First-principles data

## Ir$_2$BaP$_2$ (I4/mmm), wavelength: 633, thickness: 10
GGA-PBEsol results
C* value in CIELAB colour space: 8
solar absorptance of a flat surface: 54 %
T$_{vis}$ (10 nm film): 38 %
spectral width of the hyperbolic region: 0.00 eV

## Cd$_2$BaSb$_2$ (P-3m1)
r2SCAN+rVV10 results
mean atomic volume: 32 Å^3/atom

## Pb$_3$In$_{10}$Te$_3$ (P4/mmm)
r2SCAN+rVV10 results
mean atomic volume: 29 Å^3/atom

## Li$_2$KSbS$_4$ (I-42m)
r2SCAN, averaged at 300 K results
avg. m$_h$*: 2.64 m_0

## InCu$_3$Pd$_4$ (P4/nmm)
r²SCAN results
formation energy from the elements: -0.3 eV/atom

## Cs₂TeSeS (Cc, monoclinic)
r2SCAN+rVV10 results
mass per unit volume: 4.52 g cm⁻³
E$_{compound}$ − E$_{competing}$ phases: 3 meV/atom
cohesive energy E$_c$: 3.01 eV/atom

## ZnNa$_2$SiSe$_4$ (I-42m)
r2SCAN+rVV10 results
formation energy from the elements: -0.9 eV/atom

## MoNbCsO$_6$ (Ima2)
r²SCAN results
mass per unit volume: 4.88 g cm⁻³
E$_{compound}$ − E$_{competing}$ phases: -15 meV/atom
cohesive energy E$_c$: 5.81 eV/atom

## PdTe5 (P-3m1)
GGA-PBEsol results
theoretical energy gap: 0.0 eV

## Nb$_2$Sb$_3$O$_{11}$B (P-1)
r²SCAN results
magnetization M: 0.0 Bohr magnetons per atom

## CdYCsSe$_3$ (Cmcm)
r²SCAN results
mean atomic volume: 32 Å^3/atom
measured: volume 30.91 Å³/atom (153 K, diffraction)

## SnMnCs$_2$Cl$_6$ (P4/mbm)
r2SCAN+rVV10 results
formation energy from the elements: -1.8 eV/atom

## BiCdPt (F-43m)
r²SCAN results
formation energy from the elements: -0.3 eV/atom

## Ta$_2$H$_7$SiAs$_3$O$_{18}$ (Pc)
G₀W₀@r2SCAN results
smallest direct quasiparticle gap from G0W0 on top of r2SCAN: 6.57 eV
r2SCAN-based G0W0 direct–fundamental gap difference: 0.00 eV

## PbSn2P3 (C2/m)
r2SCAN+rVV10 results
formation energy from the elements: 0.0 eV/atom

## SnO$_2$ (Pnma)
r²SCAN results
high-frequency dielectric constant: 3.85
measured: SnO2 (rutile, P42/mnm): electronic permittivity 3.9

## TlSiH$_2$Cl (P2$_1$/m)
r2SCAN+rVV10 results
mass per unit volume: 4.17 g cm⁻³
E$_{compound}$ − E$_{competing}$ phases: 56 meV/atom
cohesive energy E$_c$: 3.06 eV/atom

## W$_2$NaO$_6$ (P4/mmm)
r²SCAN results
magnetization M: 0.0 Bohr magnetons per atom

## Ti$_3$Te (Pm-3n)
r2SCAN+rVV10, from the optical spectrum results
Drude plasma frequency: 3.55 eV

## Ni$_6$Cs$_4$Sb$_3$As$_3$ (P-6m2)
r2SCAN+rVV10 results
mean atomic volume: 27 Å^3/atom

## TiSrGe$_3$ (P6$_3$/mmc)
r²SCAN results
mean atomic volume: 21 Å^3/atom

## CdPtPd$_2$ (P4/mmm)
r2SCAN, from the Fermi surface results
average plasma frequency ω$_p$: 6.15 eV

## Heusler YAu2In (Fm-3m)
r²SCAN results
magnetization M: 0.0 Bohr magnetons per atom

## AlCu$_2$Mg (Fm-3m)
r²SCAN results
mass per unit volume: 5.37 g cm⁻³
E$_{compound}$ − E$_{competing}$ phases: 53 meV/atom
cohesive energy E$_c$: 3.46 eV/atom
Fermi-level density of states: 0.22 per eV per atom